DFT results

MnP-type IrSi (Pnma); DFT-PBEsol; reflectance at 589 nm: 38.92 %; refractive index at 589 nm: 3.983; extinction coefficient at 589 nm: 1.119; refractive index at 193 nm: 2.783; extinction coefficient at 193 nm: 2.291
tetragonal Sr₂Cu₂MgO₂Se₂ (I4/mmm), under an applied pressure of 16 GPa; DFT-HSE06; volume: 14.5 Å³/atom
orthorhombic ZnSnP₁₄ (Pnma); DFT-PBEsol; lowest optical phonon at the zone centre (negative if imaginary): 31.07 cm⁻¹
rhombohedral Hf₂BiAs (R3̄m); DFT-r2SCAN; bulk modulus: 107 GPa
rhombohedral Na₅H₄F (R3̄m), -1% biaxial strain parallel to (0001); DFT-r2SCAN; volume: 13.0 Å³/atom
orthorhombic LaPtGe₂ (Cmcm), uniaxial [010] strain of +1.2%; DFT-r2SCAN; lattice constant a: 4.400 Å; lattice constant b: 17.50 Å; lattice constant c: 4.410 Å; density: 9.374 g/cm³; mean distance to the nearest neighbour: 2.703 Å; shortest distance from Ge to its first shell of neighbours: 2.482 Å; vs measured: LaPtGe2 (Cmcm): a = 4.377, b = 17.186, c = 4.394 Å (X-ray diffraction, on the paper's own axes)
orthorhombic Ba₂PtPdGe₄ (Amm2); DFT-PBEsol; density of states within about 0.2 eV of the Fermi level: 0.359 states/eV per atom
monoclinic NaLiInSbS₄ (P2/m); DFT-HSE06; calculated band gap: 1.61 eV